Formula	Symmetry	Case	measured	Method	Remark	Result
Te2O3F2	P-1	(101) surface	-	r2SCAN+rVV10	-	surface energy σ 0.43 J/m2
CsBiS₂	R3̄m	-	-	r2SCAN+rVV10	-	magnetic moment 0.00 Bohr magnetons per atom
Cd5ZnO6	C2/m	-	-	r²SCAN	-	G-modulus 55 GPa; tensile modulus 146 GPa
PbO (lead(II) oxide)	Pmn2₁	-	PbO (phase not stated): band gap = 2.0 eV	HSE06	-	calculated bandgap energy 2.58 eV
MnSn₂ (manganese distannide)	I4/mcm	-	-	r²SCAN	-	G-modulus 41 GPa; tensile modulus 99 GPa
Ca₃MoO₆	R3̄	-	-	an optimally tuned hybrid (PBE-based, with a spin-orbit correction)	-	calculated difference between the minimum direct gap and the fundamental gap with the optimally tuned hybrid functional 0.00 eV
Sr₇In₃O₂	Cmmm	-	-	r²SCAN	-	elongation ratio of the Wulff shape 1.04; Wulff shape flatness 1.08; surface area fraction of the dominant form on the equilibrium crystal shape 22 %; Wulff-shape surface energy Σγ_hkl A_hkl/ΣA_hkl 0.643 J/m2; E_f of a 5 nm nanoparticle -1.162 eV atom⁻¹; Wulff shape sphericity Ψ 0.94
CaPb31Se32	Pm-3m	-	-	r2SCAN+rVV10	-	calculated bandgap energy 0.57 eV
AgZnGaSe₃	C222	-	-	r2SCAN+rVV10	-	volume 23.8 A^3/atom
Zn₂Ge₂AsP₃	C2	-	-	r²SCAN	-	ε_static (point-charge screening) 12.8
Sr2SnO4	Pbam	-	Sr2SnO4 (I4/mmm): bulk modulus = 122 GPa (powder, synchrotron XRD in a diamond anvil cell)	r²SCAN	-	bulk elastic modulus 116 GPa
Sr₄Ir₆O₁₉	I23	-	-	PBEsol	-	D_calc 7.59 g/cm^3; decomposition energy ΔEd (compound minus competing phases) -31 meV atom⁻¹; DOS at EF 0.53 per eV per atom
A7 antimony	-	(0001) surface plane	Sb (R-3m): work function = 4.55 eV (polycrystal, preferred literature value)	r²SCAN	-	WF 4.25 eV
hexagonal lanthanum oxide	P3̄m1	(011̄1) surface plane	-	r²SCAN	-	surface energy σ 0.76 J/m2
Ba₂PrGaS₅	Ima2	-	-	r²SCAN	-	volume 25.7 A^3/atom
Bi₂NiO₆	P4₂/mnm	-	-	HSE06	-	calculated bandgap energy 0.43 eV
AgInW₂O₈ (silver indium tungstate)	P2/c	-	AgInW2O8 (P2/c): band gap = 3.12 eV (nanostructure, UV-vis diffuse reflectance)	DD-r2SCANH with spin-orbit coupling	-	calculated bandgap energy 3.96 eV
NiZnSb2	P-3m1	(11-20) surface, no spin	-	r²SCAN	-	WF 4.43 eV
CsCl-type ruthenium monosilicide	-	(1 0 0) surface plane	-	r²SCAN	-	surface energy σ 1.89 J/m2
La₅CS₄	I4/m	-	-	r2SCAN+rVV10	-	elongation ratio of the Wulff shape 1; Wulff shape flatness 1.043; surface area fraction of the dominant form on the equilibrium crystal shape 55 %; Wulff-shape surface energy Σγ_hkl A_hkl/ΣA_hkl 0.83 J/m2; E_f of a 5 nm nanoparticle -1.850 eV atom⁻¹; Wulff shape sphericity Ψ 0.83
Sc8Ga7IrF48	R-3	no spin	-	r2SCAN+U	-	heat of formation -3.51 eV atom⁻¹
ZrMn₄Al₈	I4/mmm	-	-	r2SCAN, from the Fermi surface	-	mean intraband plasma frequency 3.39 eV
Pt₂PdSi	Pnma	(0 1 1) surface plane	-	r²SCAN	on (011), O next to Si, H to Pt	r²SCAN barrier height ΔE‡ for dissociating adsorbed H₂O 0.43 eV; ETS for H₂O dissociation in r2SCAN -0.022 eV
Sn₅O₂(PO₄)₂	P1̄	-	-	r²SCAN	-	heat of formation -1.85 eV atom⁻¹